We ran r2SCAN meta-GGA on SrCu2 [P6/mmm] and found that its E_form is -0.03 eV/atom. In the lab, PdAl (phase not stated) shows a formation enthalpy of -180 kJ/mol. When B2 PdAl [Pm-3m] is calculated with r2SCAN meta-GGA, the E_form is -0.89 eV/atom. When KTb2CuS4 [Cmcm] is calculated with r2SCAN meta-GGA, the E_form is -1.94 eV/atom. As measured, ZnSb2O6 (P42/mnm) has a band gap of 3.35 eV (powder, UV-vis diffuse reflectance). We ran DD-r2SCANH with spin-orbit coupling on ZnSb2O6 [P42/mnm] and found that its calculated band gap Eg is 3.91 eV. We ran r2SCAN+rVV10 on CsHgSb [P-6m2] and found that its D_calc is 6.40 g/cm^3, its decomposition energy (negative if stable) is -54 meV per atom, its cohesive energy per atom is 1.92 eV/atom and its N(EF) is 0.03 per eV per atom. We ran DD-r2SCANH with spin-orbit coupling on NaIO2F2 [Cmcm] and found that its smallest vertical gap relative to the band gap Eg, both from DD-r2SCANH is 0.13 eV. We ran r2SCAN meta-GGA on HfZnAl2 [I4/mmm] and found that its magnetic moment is 0.00 μ_B/atom. We ran r2SCAN+rVV10 on Cs2BaCdSb2 [Pmc21] and found that its D_calc is 5.39 g/cm^3, its decomposition energy (negative if stable) is -6 meV per atom and its cohesive energy per atom is 2.58 eV/atom. We ran r2SCAN+rVV10 on NbO2(ClO2) [C2] and found that its V/N is 15.1 Å3/atom. Measurements on CuS (P63/mmc) find a formation enthalpy of -53.1 kJ/mol (298 K). We ran r2SCAN meta-GGA on CuS [Cm] and found that its E_form is -0.28 eV/atom. When SrPtSiN [P4/nmm] is calculated with r2SCAN meta-GGA, the V/N is 17.1 Å3/atom. We ran HSE06 hybrid DFT on alamosite (PbSiO3) and found that its calculated band gap Eg is 4.24 eV.